Simulation summary

| Compound | Symmetry | Case | Theory | Result | lab value |
|---|---|---|---|---|---|
| MgO₃Zn₂ | P1, No. 1 | - | DFT (PBE) | a 3.298 Å; lattice parameter b 5.249 Å; unit-cell parameter c 8.699 Å | - |
| In3GaSe2S2 | P3m1 | - | PBE+D3(BJ) | a 3.885 Å; unit-cell parameter c 16.31 Å | - |
| Si₉Sn₅ | Cm, No. 8 | - | DFT (PBE) | a 7.223 Å; lattice parameter b 4.170 Å; unit-cell parameter c 23.98 Å | - |
| silicon-I | - | substitutional Ga, 1 of 54 replaced | DFT (PBEsol) | a 5.439 Å; avg. dopant–NN distance (4 neighbors) 2.374 Å; lattice volume change on a per-atom basis 0.230 % | - |
| S₈SnTi₂Zr | C2/m, No. 12 | - | PBE+D3(BJ) | a 23.32 Å; lattice parameter b 3.520 Å; unit-cell parameter c 6.104 Å; β (conventional cell) 104.3 degrees | - |
| O₅TaV | P2₁/m, No. 11 | - | DFT (r2SCAN) | a 3.914 Å; lattice parameter b 3.722 Å; unit-cell parameter c 12.40 Å; ρ 5.734 g/cm3; average nearest-neighbor distance 1.797 Å; β (conventional cell) 90.08 degrees | - |
| yttrium platinum bismuthide | F4̄3m, No. 216 | - | DFT (r2SCAN) | a 6.705 Å | a = 6.651 Å (single crystal) |
| AlAsGa₄P₄ | Cm, No. 8 | substitutional Zn impurity at the Ga site (site 1 of 4), 1 of 12 replaced | DFT (r2SCAN) | a 6.721 Å; lattice parameter b 3.877 Å; unit-cell parameter c 16.05 Å; avg. dopant–NN distance (4 neighbors) 2.361 Å; lattice volume change on a per-atom basis -0.234 % | - |
| Si₂TiZr | Pmn2₁, No. 31 | - | DFT (PBE) | a 3.728 Å; lattice parameter b 6.771 Å; unit-cell parameter c 5.183 Å; ρ 4.956 g/cm3; average nearest-neighbor distance 2.545 Å; separation of the closest pair of atoms 2.444 Å | - |
| CdZnSiO4 | I212121 | In substituting for Si, 1 in 4 | DFT (PBEsol) | a 6.954 Å; lattice parameter b 7.161 Å; unit-cell parameter c 7.381 Å; avg. dopant–NN distance (4 neighbors) 2.046 Å; lattice volume change on a per-atom basis 4.700 % | - |
| AlGaN2 | R-3m | - | DFT (PBE) | a 2.951 Å; unit-cell parameter c 14.46 Å; ρ 5.696 g/cm3; average nearest-neighbor distance 2.071 Å; separation of the closest pair of atoms 2.055 Å | - |
| GeSn | P3m1, No. 156 | substitutional Sb impurity at the Ge site (site 1 of 3), 1 of 12 replaced | DFT (r2SCAN) | a 4.387 Å; unit-cell parameter c 10.74 Å; avg. dopant–NN distance (4 neighbors) 2.854 Å; lattice volume change on a per-atom basis 2.831 % | - |
| AlAs₄In₅P₂ | Pm, No. 6 | - | DFT (r2SCAN) | a 7.313 Å; lattice parameter b 4.211 Å; unit-cell parameter c 10.33 Å | - |
| GeSi5C6 | P3m1 | - | DFT (r2SCAN) | a 3.102 Å; unit-cell parameter c 15.24 Å | - |
| Al₂CuNi | Cm, No. 8 | - | DFT (PBE) | a 8.910 Å; lattice parameter b 2.917 Å; unit-cell parameter c 4.178 Å; ρ 5.690 g/cm3; average nearest-neighbor distance 2.506 Å; β (conventional cell) 108.7 degrees | - |
| C₃Hf₂Zr | P3̄m1, No. 164 | substitutional W impurity at the Zr site, 1 of 4 replaced | DFT (PBE) | a 3.276 Å; unit-cell parameter c 8.024 Å; avg. dopant–NN distance (6 neighbors) 2.253 Å; lattice volume change on a per-atom basis -2.239 % | - |
| As₄BVZn₂ | I4̄, No. 82 | - | DFT (PBEsol) | a 5.348 Å; unit-cell parameter c 10.87 Å; ρ 5.259 g/cm3; average nearest-neighbor distance 2.206 Å; separation of the closest pair of atoms 2.074 Å | - |
| Pb2ZnO3 | P4mm | Ag substituting for Zn (site 1 of 2), 1 in 4 | rev-vdW-DF2 | a 4.048 Å; unit-cell parameter c 13.06 Å; avg. dopant–NN distance (4 neighbors) 2.144 Å; lattice volume change on a per-atom basis -0.567 % | - |
| Bi₂S₃Sb₂SeTe₂ | Cm, No. 8 | - | PBE+D3(BJ) | a 14.81 Å; lattice parameter b 4.029 Å; unit-cell parameter c 9.085 Å; ρ 6.711 g/cm3; average nearest-neighbor distance 2.706 Å; β (conventional cell) 94.49 degrees | - |
| strontium sulfite | P2₁/m, No. 11 | - | DFT (PBEsol) | a 4.403 Å; lattice parameter b 5.250 Å; unit-cell parameter c 6.255 Å | - |
| Mg2CdZnO4 | Pm | - | DFT (PBE) | a 5.398 Å; lattice parameter b 3.360 Å; unit-cell parameter c 5.893 Å | - |
| Fe3GeC | Pm-3m | - | DFT (PBEsol) | a 3.694 Å; ρ 8.309 g/cm3; average nearest-neighbor distance 2.000 Å; mean separation ⟨d⟩ between germanium and its 12 closest neighbors 2.612 Å | - |
| CGe₃Si₄ | P1, No. 1 | substitutional N impurity at the C site, 1 of 4 replaced | DFT (LDA) | a 3.738 Å; lattice parameter b 6.341 Å; unit-cell parameter c 6.341 Å; avg. dopant–NN distance (4 neighbors) 2.122 Å; lattice volume change on a per-atom basis 0.447 % | - |
| Hf3ZrO8 | Pmm2 | F substituting for O (site 2 of 6), 1 in 16 | DFT (PBEsol) | a 3.600 Å; lattice parameter b 7.156 Å; unit-cell parameter c 5.135 Å; avg. dopant–NN distance (2 neighbors) 2.157 Å; lattice volume change on a per-atom basis 0.301 % | - |